First-principles data

DFT-r2SCAN gives an As_{P} center (next to 1 B) in AlBInP₃ in P3m1 (sublattice concentration 1/27) an a of 3.756 Å, a lattice constant c of 9.475 Å, a mean dopant–nearest-neighbour distance of 2.058 Å and a change in average atomic volume of 0.460 %. DFT-r2SCAN predicts that Ni substituting for Mn in YMn3Al4O12 in Im-3 (1 in 6) (remark: not the ground state) has an a of 7.156 Å, a mean distance between the dopant and its 4 nearest neighbours of 1.884 Å and a change in average atomic volume of -0.449 %. DFT-HSE06 predicts that wurtzite gallium phosphide in P6₃mc has an a of 3.849 Å, a lattice constant c of 6.341 Å, a density of 4.112 g/cm³, a nearest-neighbor distance averaged over all atoms of 2.361 Å and a mean separation ⟨d⟩ between phosphorus and its 4 closest neighbors of 2.364 Å. Experimentally, GaP (P63mc) has a = 3.842, c = 6.335 Å (nanostructure, synchrotron X-ray diffraction). Experimentally, GaP (cubic -43m, F-43m) has a density of 4130 kg/m³. DFT-r2SCAN gives a Ge_{Ga} center (8-fold site) in Au-Ga-Sn compound Au₈Ga₃Sn₂ in C2/m (sublattice concentration 1/6) an a of 13.87 Å, a lattice constant b of 7.846 Å, a lattice constant c of 5.043 Å, a mean distance between the dopant and its 8 nearest neighbours of 2.797 Å and a change in average atomic volume of 0.197 %.